DFT results

CuNaSe (space group P4/nmm, #129), [110] axis strained uniaxially by -1% / CHGNet 0.3.0 (machine-learned potential) / mean atomic volume: 19.1 A^3/atom; vs experimental value: unstrained CuNaSe (P4/nmm): volume = 19.11 Å³/atom (diffraction)
NiFe2 (space group P-3m1, #164), ε_biax = -0.75% in the (10-10) plane / MEAM (force field) / mean atomic volume: 11.5 A^3/atom
PdTeSe (space group P21/c), +1.6% uniaxial strain along [001] / PBEsol (remark: doubtful: this method may have relaxed the cell to another structure than the given one) / mean atomic volume: 22.2 A^3/atom
ReSTe (space group R3m, #160) / optB88-vdW / mean atomic volume: 21.8 A^3/atom; vs experimental value: ReSTe (F-43m): volume = 21.11 Å³/atom (296 K, diffraction)
SiGe (space group Cm, #8) / GFN1-xTB (tight binding) / mean atomic volume: 23.1 A^3/atom
BaTe2 (space group I4/mcm) / PBEsol / mean atomic volume: 37.2 A^3/atom
WHfO5 (space group Pmn2_1, #31) / LDA / mean atomic volume: 13.8 A^3/atom
LiZnP (space group F-43m), -2% biaxial strain in the (001) plane / PET-OMAD-S (machine-learned potential) / mean atomic volume: 14.8 A^3/atom; vs experimental value: unstrained LiZnP (F-43m): volume = 16.08 Å³/atom (diffraction)
Ge3SiO8 (space group P2), -2.25% biaxial strain in the (100) plane / PET-OMAD-S (machine-learned potential) / mean atomic volume: 8.6 A^3/atom
FeMnSe2 (space group P-4m2, #115) / rev-vdW-DF2 / mean atomic volume: 18.1 A^3/atom
Ga6ScYN8 (space group C2/m, #12) / r²SCAN / mean atomic volume: 10.5 A^3/atom
La2MnVO6 (space group R-3) / PBE / mean atomic volume: 12.4 A^3/atom
tetragonal BaFe2As2 (space group I4/mmm), -2.25% biaxial strain in the (110) plane / MACE-MPA-0 (machine-learned potential) / mean atomic volume: 19.2 A^3/atom; vs experimental value: unstrained BaFe2As2 (I4/mmm): volume = 20.43 Å³/atom (293 K, diffraction)
InAlGa2O6 (space group R3, #146), P = 4 GPa / PBEsol / mean atomic volume: 9.9 A^3/atom
high quartz (silica) / non-SCC DFTB (tight binding) / mean atomic volume: 13.0 A^3/atom; vs experimental value: volume = 13.23 Å³/atom (diffraction)
LuMn3Fe4O12 (space group Immm) / PBE+U / mean atomic volume: 10.6 A^3/atom
gallium(III) sulfide (Ga2S3) (space group P6_1, #169), P = 2 GPa / PET-OMat-S (machine-learned potential) / mean atomic volume: 21.3 A^3/atom; vs experimental value: Ga2S3 (Cc) at ambient pressure: volume = 21.34 Å³/atom (294 K, diffraction)
Al8YCa (space group Cmmm, #65), [010] axis strained uniaxially by +1.2% / LDA / mean atomic volume: 19.6 A^3/atom
PtSr2O2S2 (space group Imm2, #44) / PBE / mean atomic volume: 19.2 A^3/atom
SnCu2Ag (space group F-43m, #216) / PBE / mean atomic volume: 16.4 A^3/atom
fluorite-type Ga2Pt (space group Fm-3m, #225) / r²SCAN / mean atomic volume: 17.4 A^3/atom; vs experimental value: volume = 17.21 Å³/atom (diffraction)
cubic perovskite STO, P = 4 GPa / WC / mean atomic volume: 11.6 A^3/atom; vs experimental value: SrTiO3 (Pm-3m) at ambient pressure: volume = 11.91 Å³/atom (diffraction)
CSi11 (space group C222) / r²SCAN / mean atomic volume: 14.2 A^3/atom
InGaO3 (space group C2/m) / SevenNet-0+D3(BJ) (machine-learned potential) / mean atomic volume: 11.8 A^3/atom; vs experimental value: InGaO3 (P63/mmc): volume = 11.42 Å³/atom (diffraction)
perovskite gadolinium scandate / PET-OMat-S (machine-learned potential) / mean atomic volume: 12.8 A^3/atom; vs experimental value: volume = 12.47 Å³/atom (diffraction)
palladium (Pd) / r2SCAN+rVV10 / mean atomic volume: 14.7 A^3/atom; vs experimental value: volume = 14.75 Å³/atom (diffraction)
GaB2P3 (space group Cmc21), -1.2% biaxial strain in the (100) plane / CHGNet 0.3.0 (machine-learned potential) / mean atomic volume: 14.3 A^3/atom
NbSSe (space group P6_3mc, #186) / PBE+D3(BJ) / mean atomic volume: 20.0 A^3/atom
VMgSrO4 (space group I4mm, #107), P = 15 GPa / PBE / mean atomic volume: 11.2 A^3/atom
MgAg2GeTe4 (space group I-4), -0.8% biaxial strain in the (001) plane / PBEsol / mean atomic volume: 30.7 A^3/atom
AlGa4P5 (space group Imm2, #44), ε_biax = -2.4% in the (001) plane / PBE / mean atomic volume: 20.3 A^3/atom
Pt5S7Se3 (space group P3m1, #156), ordered P3m1 structure with 10% unlike-atom pairs / rev-vdW-DF2 / mean atomic volume: 18.9 A^3/atom